DFT results

## WCl6 [P-31m]
rev-vdW-DF2 results
volume per atom: 25.1 Å^3/atom
lab value: WCl6 (R-3): volume 25.50 Å³/atom (diffraction)